Simulation summary

When C$_6$H$_6$Se$_4$ in P2$_1$, no. 4 is calculated with HSE06+D3, the volume is 14.8 Å3/atom.
We ran HSE06+D3(BJ) on Se$_4$TiZr in P2/m, no. 10 (under uniaxial strain of -3% in the [010] direction, other dimensions fixed) and found that its calculated band gap is 0.00 eV.
When Al$_2$Ni$_9$Si in P4/mmm, no. 123 (P = 3 GPa) is calculated with r²SCAN, the calculated band gap is 0.00 eV.
We ran r²SCAN on Co$_2$Ir$_3$Mo in P-6m2, no. 187 and found that its density of states within about 0.2 eV of the Fermi energy is 0.626 states/eV per atom, its electron spin polarization in an energy window around E$_F$ is -29.12 % and its largest local spin magnetic moment μ$_{spin}$ is 2.028 μ_B.
We ran MACE-MPA-0 (machine-learned potential) on GeNb$_5$ in P-62m, no. 189 and found that its volume is 17.8 Å3/atom.
We ran r²SCAN on Ag$_2$NiPd$_9$ in P4/mmm, no. 123 and found that its density of states within about 0.4 eV of the Fermi energy is 1.041 states/eV per atom and its electron spin polarization in an energy window around E$_F$ is -31.11 %.
We ran HSE on As$_4$Ga$_4$HgS in R3m, no. 160 and found that its calculated band gap is 1.15 eV.
When Al$_3$PdY$_3$Zn$_2$ in P-62m, no. 189 is calculated with SevenNet-l3i5 (machine-learned potential) (remark: without LO-TO splitting), the highest Γ-point phonon frequency is 279 cm-1.
We ran r²SCAN on GaO$_4$Ta in Cmmm, no. 65 and found that its electron band mass is 0.66 m_0.
When Ga$_7$InSSe$_7$ in P3m1, no. 156 is calculated with r²SCAN+D3(BJ), the length of lattice vector a is 3.762 Å, the c is 32.23 Å, the crystal density is 4.993 g cm⁻³, the average nearest-neighbour interatomic distance is 2.457 Å, the minimum distance from In to its nearest neighbors is 2.587 Å and the maximum first-shell bond length around indium is 2.605 Å.
When Ir$_2$La$_3$Rh$_2$Zr in P4mm, no. 99 (at the lattice parameters of Y$_3$ZrIr$_2$Rh$_2$) is calculated with r²SCAN, the average nearest-neighbour interatomic distance is 2.879 Å and the average distance from the La site to its 14 nearest neighbors is 3.167 Å.
When B$_3$InN$_4$ in Cm, no. 8 is calculated with rev-vdW-DF2, the average distance from the In site to its 4 nearest neighbors is 2.119 Å.
We ran rVV10 on C8H9FN2O3 in P-1 and found that its E$_{form}$ is -0.48 eV/atom.
We ran PET-OMat-S (machine-learned potential) on Co$_3$IrNi$_2$ in P2/m, no. 10 and found that its E$_{form}$ is 0.03 eV/atom.
We ran GGA-PBEsol on P$_2$PtU in P4/nmm, no. 129 and found that its single-crystal elastic constant C13 is 105.0 GPa, its single-crystal elastic constant C33 is 228.6 GPa, its single-crystal elastic constant C44 is 51.95 GPa, its largest local spin magnetic moment μ$_{spin}$ is 0.597 μ_B and its ν$_{VRH}$ is 0.347.
When AsGa$_6$P$_3$Sb$_2$ in P3m1, no. 156 is calculated with HSE, the volume is 23.5 Å3/atom.
We ran GGA-PBEsol on TaNb5N6 in Amm2 and found that its calculated band gap is 0.00 eV.
When GeTa in F-43m, no. 216 is calculated with r²SCAN, the calculated band gap is 0.00 eV.
We ran rVV10 on AlB2-type TiB2 in P6/mmm and found that its volume is 8.6 Å3/atom. Experiment gives it a volume of 8.59 Å³/atom (diffraction).
We ran r²SCAN on CrN$_4$Ti$_4$ in I4/m, no. 87 and found that its E$_{form}$ is -1.62 eV/atom.
We ran r²SCAN on Zn2Hg3S2Te3 in Imm2 (at 6 GPa) and found that its length of lattice vector a is 3.902 Å, its cell parameter along the b axis is 5.600 Å, its c is 20.11 Å, its crystal density is 8.912 g cm⁻³, its average nearest-neighbour interatomic distance is 2.674 Å and its average distance from the Zn site to its 6 nearest neighbors is 2.777 Å.
We ran r²SCAN on AlIr$_2$Zn in P4$_2$/mmc, no. 131 and found that its calculated band gap is 0.00 eV.
We ran HSE06+D3 on S in P2$_1$/c, no. 14 (-1.2% uniaxial strain parallel to [001]) and found that its maximum first-shell bond length around sulfur is 2.051 Å and its mean lateral strain ε$_{lat}$ is 0.217 %.
We ran HSE06+D3 on La2PbI2 in R-3m and found that its strong-absorption edge at α = 10 × 10⁴ cm⁻¹ is 1.084 eV, its optical reflectivity at a wavelength of 589 nm is 23.93 %, its real refractive index (589 nm) is 2.418, its k (589 nm) is 1.015, its real refractive index (193 nm) is 1.734 and its k (193 nm) is 1.895.
When CrNbTaTiW$_4$ in R-3m, no. 166 (ordered, space group R-3m, 0% unlike pairs) is calculated with AM05 (remark: doubtful: it includes the strain energy of another functional's geometry), the energy relative to the R3m ordering is 0.552 meV/atom.
When Mg$_3$S$_2$Te in P-3m1, no. 164 (-3% uniaxial strain parallel to [11-20]) is calculated with r²SCAN, the strain energy E$_s$ is 7.032 meV/atom and the uniaxial tensile stress (negative in compression) is -3.770 GPa.
When C$_2$I$_4$O$_2$Pt$_2$ in C2/c, no. 15 ((001) in-plane biaxial strain of -0.75%) is calculated with rVV10 (remark: doubtful), the electron band mass is 1.50 m_0.
We ran r²SCAN on MgVO2 in C2/m and found that its volume is 9.6 Å3/atom.
We ran GGA-PBEsol on CsF$_6$LaPb in P3, no. 143 (ordered, space group P3, 60% unlike pairs) and found that its volume is 16.7 Å3/atom.
We ran PBEsol+U on Ba$_3$HfMn$_2$O$_9$ in P-3m1, no. 164 (shear strain of +4.5% between the [0001] and [11-20] directions) and found that its largest local spin magnetic moment μ$_{spin}$ is 2.853 μ_B.
We ran MACE-MPA-0 (machine-learned potential) on W4Ni in I4/m (-3% biaxial strain in the (001) plane) and found that its volume is 14.8 Å3/atom.
We ran HSE on ScTi2CrO6 in R3 (remark: doubtful) and found that its magnetic moment per atom is 0.10 μB/atom.